Within r2SCAN+rVV10, OSn in Pca2_1, #29 is found to have an onset of strong absorption (10 per μm) of 2.909 eV, a reflectance at 589 nm of 23.48 %, a refractive index at 589 nm of 2.881, an extinction coefficient at 589 nm of 0.000, a refractive index at 193 nm of 1.530 and an extinction coefficient at 193 nm of 1.248. Measurements on OSn (P4/nmm) find a refractive index of 2.78 (at 589 nm). Within ωB97X, Ba2S5SnSr2 in P1, #1 is found to have a calculated band gap of 6.65 eV. C10H6Se2 in P-1 (-1% biaxial strain in the (001) plane) was studied in PET-OMat-S+D3(BJ) (machine-learned potential), where its volume equals 11.5 Å³ per atom. When unstrained C10H6Se2 (P-1) is measured, the volume is 12.25 Å³/atom (298 K, diffraction). C4H6N6O3 in C2/c, #15 (-1.2% biaxial strain in the (001) plane) was studied in r2SCAN, where its hole mass (harmonic mean over directions) equals 3.605 m_e. Within HSE06, Ac2SH4 in R-3m is found to have an elastic constant C33 of 121.2 GPa, an elastic constant C44 of 30.80 GPa, a Poisson's ratio (Hill average) of 0.244, a longitudinal speed of sound in a polycrystal of 4.200 km/s, a transverse speed of sound in a polycrystal of 2.445 km/s and an elastic Debye temperature of 317.8 K. Within MACE-MPA-0 (machine-learned potential), MgO3Pd in P6_3/mmc, #194 is found to have a shear modulus (Hill average) of 14.52 GPa, a Young's modulus (Hill average) of 41.35 GPa and a Poisson's ratio (Hill average) of 0.424. Mo2NbW in Fm-3m, #225 was studied in revTPSS, where its volume equals 16.0 Å³ per atom. PdPtSSe3 in C2/m, #12 (P-1 order with 46% unlike pairs) was studied in MACE-MPA-0 (machine-learned potential) (remark: doubtful: it includes the strain energy of another functional's geometry), where its energy of formation equals -0.30 eV per atom. Within WC, Ag2Al3Mo2Ni in P4mm, #99 is found to have a density of states within about 0.2 eV of the Fermi level of 0.753 states/eV per atom, a spin polarisation near the Fermi level of -12.43 % and a largest spin moment on one atom of 0.544 μB. CoNiAs in F-43m was studied in PET-OMat-S (machine-learned potential), where its volume equals 13.2 Å³ per atom. Ag2Mn3 in I4/mmm, #139 was studied in r2SCAN, where its transverse speed of sound in a polycrystal equals 2.153 km/s and its elastic Debye temperature equals 283.0 K. Within HSE06, Ag3Al4Co2In in Amm2, #38 is found to have a calculated band gap of 0.00 eV. HfO4Sn in P-4m2, #115 was studied in MS2, where its hole mass (harmonic mean over directions) equals 1.610 m_e. Within r2SCAN, anti-ThCr2Si2-type BiGd2O2 (+1.5% shear strain between [100] and [001]) is found to have a net moment of 2.80 μB per atom. ordered NaMgAs0.5P0.5 in P-4m2, #115 was studied in TPSS, where its calculated band gap equals 1.33 eV. AlIr6Y2 in C2/m, #12 was studied in r2SCAN, where its calculated band gap equals 0.00 eV. Within HSE06, Fe2Pt in Fd-3m, #227 (spins parallel) is found to have a net moment of 2.07 μB per atom. CoGdSn2 in Cmmm, #65 was studied in MACE-MPA-0 (machine-learned potential) (remark: without LO-TO splitting), where its top optical phonon equals 271 cm⁻¹. Au2CdGeSe3Te in Cm, #8 was studied in r2SCAN, where its density of states within about 0.2 eV of the Fermi level equals 0.041 states/eV per atom. FeMn3Pt4 in P4/mmm, #123 was studied in r2SCAN (remark: not the ground state), where its density of states within about 0.2 eV of the Fermi level equals 0.371 states/eV per atom, its spin polarisation near the Fermi level equals -39.52 %, its largest spin moment on one atom equals 4.159 μB and its orbital moment of the most magnetic element equals 0.021 μB. CuAgC4N6 in Amm2 (+1% biaxial strain in the (001) plane) was studied in r2SCAN, where its mean electron mass equals 0.41 electron masses. Within PET-OMat-S (machine-learned potential), Ge3Nb2 in C2/m, #12 is found to have an energy of formation of -0.23 eV per atom. Within SevenNet-0 (machine-learned potential), Bi2S7Sr2 in Imma, #74 is found to have an energy of formation of -0.75 eV per atom. Au2LaSi2 in P4/nmm, #129 was studied in PBEsol, where its lowest optical phonon at the zone centre (negative if imaginary) equals 52.12 cm⁻¹.